Calculations on BaNb2O6 in Pmma (+1.2% biaxial strain in the (001) plane) with r2SCAN yield an a-axis length of 10.63 Å, a cell parameter along the b axis of 3.970 Å, a c of 6.108 Å, a crystallographic density Dx of 5.399 g/cm^3, an average nearest-neighbor distance of 2.057 Å and a shortest Ba–neighbor distance in the first coordination shell of 2.814 Å. In the lab, unstrained BaNb2O6 (phase not stated) shows a density of 5.44 g/cm³.
Calculations on MnN2Se2 in No. 164 ((0001) in-plane biaxial strain of +1.5%) with r2SCAN+rVV10 yield an a-axis length of 3.584 Å, a c of 9.845 Å, a crystallographic density Dx of 3.651 g/cm^3, an average nearest-neighbor distance of 1.936 Å, a shortest N–neighbor distance in the first coordination shell of 1.108 Å and a first-shell N bond distance (max.) of 1.108 Å.
Calculations on Ag2O4SiZn in No. 7 with r2SCAN yield an a-axis length of 5.475 Å, a cell parameter along the b axis of 5.459 Å, a c of 8.784 Å, a crystallographic density Dx of 5.954 g/cm^3, an average nearest-neighbor distance of 1.848 Å and a conventional-cell β of 127.5 deg. When it is measured, a = 5.42 Å (powder X-ray diffraction, on the paper's own axes).
With PBEsol, we obtain for Cu2CrGeSe4 in I-42m (+3% biaxial strain in the (001) plane) an a-axis length of 5.819 Å, a c of 10.34 Å, a crystallographic density Dx of 5.385 g/cm^3, an average nearest-neighbor distance of 2.415 Å, a shortest Se–neighbor distance in the first coordination shell of 2.401 Å and a first-shell Se bond distance (max.) of 2.490 Å.
Calculations on AlIn2N3 in No. 8 with PBEsol yield an a-axis length of 12.39 Å, a cell parameter along the b axis of 3.379 Å, a c of 8.110 Å, a crystallographic density Dx of 6.043 g/cm^3, an average nearest-neighbor distance of 2.022 Å and a conventional-cell β of 104.8 deg.
With r2SCAN, we obtain for BaCa3Sr2 in No. 123 an a-axis length of 4.757 Å, a c of 13.56 Å, a crystallographic density Dx of 2.342 g/cm^3, an average nearest-neighbor distance of 4.029 Å, a shortest Sr–neighbor distance in the first coordination shell of 4.005 Å and a first-shell Sr bond distance (max.) of 4.757 Å.
With HSE06+D3, we obtain for C2H8ClN5O in No. 2 (at a pressure of 2 GPa) an a-axis length of 5.915 Å, a cell parameter along the b axis of 5.991 Å, a c of 8.603 Å, a crystallographic density Dx of 1.738 g/cm^3, an average nearest-neighbor distance of 1.135 Å and a shortest O–neighbor distance in the first coordination shell of 0.975 Å.
With PBEsol, we obtain for EuFCl in P4/nmm (+1% uniaxial strain along [001]) an a-axis length of 3.996 Å, a c of 6.973 Å, a crystallographic density Dx of 6.158 g/cm^3, an average nearest-neighbor distance of 2.651 Å, a shortest Cl–neighbor distance in the first coordination shell of 3.008 Å and a first-shell Cl bond distance (max.) of 3.459 Å. Experiment gives unstrained EuFCl (P4/nmm) a = 4.118, c = 6.972 Å.